Computed values

When Ru2NiAl3 (space group Cmmm) (+0.75% biaxial strain in the (001) plane) is calculated with GGA-PBEsol (remark: doubtful: the average over energy may be far from the value at the Fermi level itself, and can even change the other way), the density of states within about 0.2 eV of the Fermi energy is 0.271 states/eV per atom.
We ran PBE+D3(BJ) on a freestanding sheet of ordered VS0.25Se0.25Te1.5 and found that its avg. NN distance rNN is 2.533 Å, its vertical distance between the top and bottom atoms is 9.900 Å, its cell length a is 3.288 Å, its cell parameter along the b axis is 6.337 Å and its avg. NN distance at the V site (8 neighbors) is 2.711 Å.
Experimentally, Ba2YTaO6 (Fm-3m) has a band gap of 4.6 eV (powder, diffuse reflectance). We ran HSE06@PBE on Ba2YTaO6 (space group Fm-3m) and found that its calculated bandgap energy is 5.2 eV.
When a freestanding sheet of FeBiSbTe4 is calculated with DFT-LDA, the total magnetic moment per atom is 0.5 μB per atom.
We ran DFT-LDA on TiSn3S4Se4 (space group C2/m) (+1% biaxial strain in the (010) plane) and found that its density of states within about 0.4 eV of the Fermi energy is 0.338 states/eV per atom, its energy relative to the unstrained structure is 1.086 meV per atom and its mean biaxial stress (tension positive) is 0.689 GPa.
When LiZn3 (space group Fm-3m, no. 225) is calculated with PET-OMAD-S (machine-learned potential), the mean atomic volume is 13 Å³/atom.
When titanium nitride is calculated with DFT-LDA, the density of states within about 0.2 eV of the Fermi energy is 0.391 states/eV per atom and the Fermi velocity averaged over the Fermi surface is 7.490 10⁵ m/s.
When Sr2NbTiO6 (space group P4/mmm, no. 123) is calculated with MACE-MPA-0 (machine-learned potential), the mean atomic volume is 13 Å³/atom.
When ordered MgS0.25Se0.25Te0.5 (space group Pm, no. 6) (at 0.5 GPa) is calculated with GGA-PBE, the cell length a is 7.063 Å, the cell parameter along the b axis is 4.351 Å, the unit cell dimension c is 7.542 Å, the density ρ is 3.320 g/cm3, the avg. NN distance rNN is 2.578 Å and the avg. NN distance at the Mg site (4 neighbors) is 2.667 Å.
We ran GGA-PBEsol on NiAl2 (space group P-3m1, no. 164) (-2.4% uniaxial strain along [0001]) (remark: without LO-TO splitting) and found that its highest optical phonon frequency at Γ is 384 cm⁻¹.
We ran GGA-PBEsol on tetragonal strontium magnesium tungstate (-3% biaxial strain in the (001) plane, other dimensions held) and found that its energy relative to the unstrained structure is 23.90 meV per atom and its mean biaxial stress (tension positive) is -11.12 GPa.
We ran r2SCAN meta-GGA on Cr2ZrCN2 (space group I4mm, no. 107) (-1.2% biaxial strain in the (001) plane) and found that its mean atomic volume is 10 Å³/atom.
When ordered Hf0.25Zr0.5Ti0.25O2 (space group P-42m, no. 111) (+0.75% uniaxial strain along [001]) is calculated with GGA-PBEsol, the calculated bandgap energy is 3.4 eV.
Experimentally, NbCo2 (Fd-3m) has a volume of 12.95 Å³/atom (diffraction). We ran GGA-PBEsol on NbCo2 (space group Fd-3m, no. 227) and found that its mean atomic volume is 12 Å³/atom.
We ran GGA-PBE on Na3BrI2 (space group P-3m1, no. 164) and found that its calculated bandgap energy is 3.4 eV.
When Cs2Au2Br3Cl3 (space group Fmm2) is calculated with GGA-PBEsol, the mean atomic volume is 31 Å³/atom.
We ran MS2 on Rb2Na2PBr (space group P4mm, no. 99) (remark: doubtful: it includes the strain energy of another functional's geometry) and found that its formation energy per atom is -0.8 eV per atom.
We ran GGA-PBE on In2AlP2As (space group P3m1, no. 156) (remark: doubtful) and found that its direction-averaged optical dielectric constant is 11.15 and its directionally averaged long-wavelength refractive index is 3.340.
We ran PBE+D3(BJ) on TlLiOS (space group P4/nmm, no. 129) and found that its mean atomic volume is 16 Å³/atom.
We ran DFT-LDA on a freestanding sheet of VTeSe (remark: doubtful) and found that its electron work function is 5.1 eV.
In experiments on Al2O3 (R-3c), the volume is 8.50 Å³/atom (diffraction). When alumina (space group P3121, no. 152) is calculated with vdW-DF-C09, the mean atomic volume is 12 Å³/atom.
We ran GGA-PBEsol on NaBiTe2 (space group Fdd2, no. 43) and found that its mean atomic volume is 32 Å³/atom.
When YLaSiGeO7 (space group P1, no. 1) (+2.4% biaxial strain in the (010) plane) is calculated with HSE06 hybrid DFT, the calculated bandgap energy is 6.1 eV.
When BaZrGe2O7 (space group Imma, no. 74) is calculated with PBE0, the calculated bandgap energy is 4.7 eV.
We ran DFT-LDA on HfGe2TiO8 (space group Pmm2) (+3% uniaxial strain along [010]) and found that its calculated bandgap energy is 1.9 eV.
Experiment gives GaN (P63mc) a formation enthalpy of -130 kJ/mol (a quantity whose measured values have been debated). We ran r2SCAN+D3(BJ) on rock-salt gallium nitride and found that its formation energy per atom is -0.3 eV per atom.
When TaVO5 (space group P21/m, no. 11) (+2% biaxial strain in the (100) plane) is calculated with PET-OMAD-S (machine-learned potential), the energy relative to the unstrained structure is 13.32 meV per atom and the mean biaxial stress (tension positive) is 8.220 GPa.
When ordered CsSn0.5Ge0.5Br3 (space group P4/mmm, no. 123) is calculated with PET-MAD-S 1.6 (machine-learned potential), the mean atomic volume is 37 Å³/atom.
We ran GGA-PBEsol on SrHfZn6Ge3 (space group P-6, no. 174) (+0.8% biaxial strain in the (0001) plane) and found that its mean atomic volume is 18 Å³/atom.
We ran GGA-PBE on Cs2AuSbCl6 (space group P4/mmm, no. 123) and found that its calculated bandgap energy is 0.0 eV.
When ordered Cs0.5K0.5F (space group R-3m, no. 166) is calculated with GGA-PBE (remark: doubtful), the directionally averaged hole effective mass (harmonic mean) is 3.717 m_0.
We ran WC on AlB2-type NbB2 (space group P6/mmm) (+1.5% uniaxial strain along [1-100], other dimensions held) and found that its density of states within about 0.2 eV of the Fermi energy is 0.344 states/eV per atom and its Fermi velocity averaged over the Fermi surface is 8.034 10⁵ m/s.